{"compound": "orthorhombic Sc2Co4BCSi2", "space_group": "Amm2, #38", "method": "r2SCAN", "remark": "without LO-TO splitting", "top optical phonon [cm⁻¹]": 549}
{"compound": "rock-salt baria", "space_group": "Fm-3m, #225", "system": "-2.4% biaxial strain parallel to (001)", "method": "optB88-vdW", "volume [Å³ per atom]": 21.4}
{"compound": "hexagonal Eu2Cu2SiGe", "space_group": "P-6m2, #187", "method": "SevenNet-0 (machine-learned potential)", "shear modulus (Hill average) [GPa]": 21.35, "Young's modulus (Hill average) [GPa]": 57.69, "elastic constant C11 [GPa]": 102.4, "elastic constant C12 [GPa]": 64.65, "elastic constant C13 [GPa]": 46.78, "elastic constant C33 [GPa]": 74.70}
{"compound": "rhombohedral Ag2GeTeO6", "space_group": "R3, #146", "system": "cell parameters taken from Ag2SiTeO6", "method": "HSE06", "remark": "without LO-TO splitting", "top optical phonon [cm⁻¹]": 745}
{"compound": "orthorhombic AlBN2", "space_group": "Pmc21, #26", "method": "LC-ωPBE", "calculated smallest direct gap [eV]": 11.67}
{"compound": "hexagonal ZrAlGe", "space_group": "P-62m, #189", "method": "rSCAN", "energy of formation [eV per atom]": -0.51}
{"compound": "monoclinic IrIn2", "space_group": "C2/m, #12", "system": "+4.5% biaxial strain parallel to (001)", "method": "vdW-DF2", "density of states within about 0.2 eV of the Fermi level [states/eV per atom]": 0.433, "energy relative to the unstrained cell [meV/atom]": 14.70, "mean in-plane stress, positive in tension [GPa]": 2.175}
{"compound": "monoclinic Tl2SrPb2Se4", "space_group": "C2/m, #12", "system": "cell parameters taken from Cs2SrPb2Se4", "method": "SevenNet-l3i5 (machine-learned potential)", "remark": "without LO-TO splitting", "top optical phonon [cm⁻¹]": 163}
{"compound": "trigonal CsLiGeF6", "space_group": "P312, #149", "method": "optB88-vdW", "mean electron mass [electron masses]": 0.75}
{"compound": "monoclinic TeBr3", "space_group": "Cm, #8", "method": "r2SCAN+D4", "volume [Å³ per atom]": 34.6}
{"compound": "Ruddlesden–Popper Sr3Ti2O7", "space_group": "I4/mmm", "system": "+1.6% biaxial strain in the (001) plane", "method": "rigid-ion Morse (force field)", "energy relative to the unstrained cell [meV/atom]": 4.248, "mean in-plane stress, positive in tension [GPa]": 3.131}
{"compound": "Zr3ZnC", "space_group": "Pm-3m", "method": "PET-MAD-S 1.6 (machine-learned potential)", "volume [Å³ per atom]": 18.3}
{"compound": "trigonal MgZn2SeTe2", "space_group": "P3m1, #156", "method": "r2SCAN", "lattice constant a [Å]": 4.288, "lattice constant c [Å]": 10.57, "density [g/cm³]": 4.828, "mean distance to the nearest neighbour [Å]": 2.602, "shortest distance from Te to its first shell of neighbours [Å]": 2.633, "longest distance from Te to its first shell of neighbours [Å]": 2.718}
{"compound": "monoclinic K2AcYSe4", "space_group": "P2/m, #10", "method": "r2SCAN+SOC", "calculated smallest direct gap [eV]": 2.424}
{"compound": "BaSe2S", "space_group": "Cc", "method": "PET-MAD-S 1.6+D3(BJ) (machine-learned potential)", "remark": "doubtful: it relaxed to a cell whose proportions differ from the given one's by over 8%; without LO-TO splitting", "top optical phonon [cm⁻¹]": 341}
{"compound": "orthorhombic CaAg2", "space_group": "Imma, #74", "system": "-3% biaxial strain parallel to (010)", "experiment": "unstrained CaAg2 (Imma): volume = 23.05 Å³/atom (diffraction)", "method": "PBEsol", "volume [Å³ per atom]": 21.6}